PET-MAD-S 1.6 (machine-learned potential) predicts that Li$_{4}$SrSb$_{2}$ in R$\bar{3}$m has a C$_{44}$ of 19.05 GPa, a ν$_{H}$ of 0.169, a polycrystalline longitudinal elastic wave velocity v$_{l}$ of 4.199 km/s, a v$_{t}$ (polycrystal) of 2.651 km/s and an elastic Debye temperature θ$_{D}$ of 304.4 K.
PBEsol predicts that Rb$_{2}$NaMgF$_{6}$ in Fm$\bar{3}$m (remark: without LO-TO splitting) has a maximum zone-center phonon frequency (no LO-TO splitting) of 436 1/cm.
PBEsol gives Mg3Zn3S2Se4 in Cm a calculated band-gap energy of 1.9 eV.
MACE-MPA-0 (machine-learned potential) gives NaGaSe$_{2}$O$_{8}$ in C2/m a Voigt–Reuss–Hill shear modulus of 22.41 GPa, a Young's modulus (Voigt–Reuss–Hill average) of 55.42 GPa, a ν$_{H}$ of 0.237, a polycrystalline longitudinal elastic wave velocity v$_{l}$ of 4.240 km/s, a v$_{t}$ (polycrystal) of 2.490 km/s and an elastic Debye temperature θ$_{D}$ of 337.0 K.
optB88-vdW gives La$_{2}$Au$_{2}$S$_{5}$O in P1 an energy of mixing ΔE$_{mix}$ (reference states: LaAuO$_{3}$ and LaAuS$_{3}$, both in space group P21/m) of 18.21 meV atom⁻¹.
B1WC predicts that MgNb$_{2}$S$_{6}$ in C2/m has a calculated lowest direct bandgap of 2.230 eV.
LDA gives Sn4S3SeTe4 in P3m1 a DOS within ~0.4 eV of E$_{F}$ of 0.481 states/eV per atom.
r²SCAN+D3(BJ) gives AlCrO$_{2}$Cl$_{2}$ in Pmm2 (remark: doubtful: two programs disagree under rVV10) an average electron effective mass of 1.64 m_e.
PBEsol predicts that NbNiCo$_{4}$ in F$\bar{4}$3m has a DOS within ~0.2 eV of E$_{F}$ of 1.730 states/eV per atom, a spin polarization around the Fermi energy of -66.59 %, a Voigt–Reuss–Hill shear modulus of 96.32 GPa, a Young's modulus (Voigt–Reuss–Hill average) of 253.2 GPa, a C$_{11}$ of 350.5 GPa and a C$_{12}$ of 165.8 GPa.
BEEF-vdW predicts that delta-TaNO (under biaxial strain of -0.75% in the (001) plane) has a strain energy of 1.821 meV atom⁻¹ and an average in-plane stress (tensile positive) of -2.795 GPa.
r2SCAN gives LaIrGe in P4/nmm a volume of 22 Å³/atom.
r2SCAN predicts that SiGeC$_{2}$ in P$\bar{4}$m2 has a mass density of 4.665 g/cm³, a mean nearest-neighbour (NN) spacing of 1.915 Å, a mean separation ⟨d⟩ between silicon and its 4 closest neighbors of 1.896 Å and a mean separation ⟨d⟩ between germanium and its 4 closest neighbors of 1.969 Å.
r2SCAN predicts that Ba3Sr3Zn2 in Immm has a DOS within ~0.4 eV of E$_{F}$ of 1.028 states/eV per atom, a maximum zone-centre vibrational frequency of the computational cell of 107.9 1/cm and an energy of mixing ΔE$_{mix}$ (reference states: Sr$_{3}$Zn and Ba$_{3}$Zn, both in space group P4/mmm) of -0.674 meV atom⁻¹.
BEEF-vdW predicts that CuAl$_{2}$ in Cmcm has a volume of 15 Å³/atom. Experiment gives CuAl2 (I4/mcm) a volume of 14.96 Å³/atom (diffraction).
r2SCAN predicts that K$_{2}$CaCdSb$_{2}$ in P$\bar{4}$m2 (ε_[100] = +2.4%, uniaxial) (remark: without LO-TO splitting) has a maximum zone-center phonon frequency (no LO-TO splitting) of 208 1/cm.
PBEsol gives SnPbSi2O8 in Cmmm a v$_{t}$ (polycrystal) of 3.968 km/s and an elastic Debye temperature θ$_{D}$ of 604.6 K.